First-principles data

| Compound | Symmetry | System | Theory | Volume [Å³/atom] | experiment |
|---|---|---|---|---|---|
| rhombohedral LaGaO3 | R-3c | at 15 GPa | PET-OMat-S (machine-learned potential) | 11.3 | LaGaO3 (R-3c) at ambient pressure: volume 11.91 Å³/atom (diffraction) |
| Br6Ga2Ra | R3, No. 146 | - | rVV10 | 36.0 | - |
| LaSbAs | P-6m2 | - | r2SCAN | 27.7 | - |
| F10HgIn2Mg | P-1, No. 2 | - | r2SCAN | 14.1 | - |
| cristobalite-type NOP | I2_12_12_1, No. 24 | (010)-plane biaxial strain: -1% | PBEsol | 12.4 | - |
| AlAs2GaIn2Sb2 | Pm, No. 6 | - | optB88-vdW | 30.1 | - |
| VSnPtSe6 | Cm | - | rVV10 | 23.4 | - |
| SeTeZn2 | R3m, No. 160 | - | Stillinger-Weber (force field) | 25.6 | - |
| FRb3Te | Pm-3m, No. 221 | (001)-plane biaxial strain: +2% | HSE06 | 35.3 | - |
| HfSeTe2 | P2_1/m, No. 11 | - | HSE06+D3(BJ) | 24.7 | - |
| AgCu2Hf3 | P4/mmm, No. 123 | - | r2SCAN+SOC | 17.6 | - |
| CSc8Si5 | I-4, No. 82 | - | PET-OMat-S (machine-learned potential) | 18.7 | - |
| Pt3Sn2Pb | R32 | - | HSE06 | 20.8 | - |
| CoPt3 | Pm-3m | - | HSE12s | 14.8 | volume 14.06 Å³/atom (diffraction) |
| MoTi2 | I4/mmm, No. 139 | - | PBEsol | 15.9 | - |
| BaSr3Co2Pd2N2 | Fmmm | - | PBEsol | 20.2 | - |
| CaIrN | P4_2/mmc, No. 131 | - | r2SCAN+SOC | 16.5 | - |
| rhombohedral BaO3Ti | - | uniaxial strain ∥ [11-20]: +2.25% | optB88-vdW | 13.4 | unstrained BaO3Ti (R3m): volume 12.84 Å³/atom (diffraction) |
| TiIn3 | I4/mmm | - | WC | 20.5 | - |
| Bi2FGaO4 | C2/m, No. 12 | - | SevenNet-0 (machine-learned potential) | 13.5 | - |
| AsGa2Mg4N8P | Pm, No. 6 | - | LDA | 11.3 | - |
| GeO4Zr | I-4m2, No. 119 | - | PBEsol | 12.4 | GeO4Zr (I41/a): volume 10.41 Å³/atom (diffraction) |
| BeCs4P2 | R-3m, No. 166 | - | MACE-MPA-0 (machine-learned potential) | 40.2 | - |
| Cd4CsP3 | P4/mmm, No. 123 | - | PBEsol | 25.2 | - |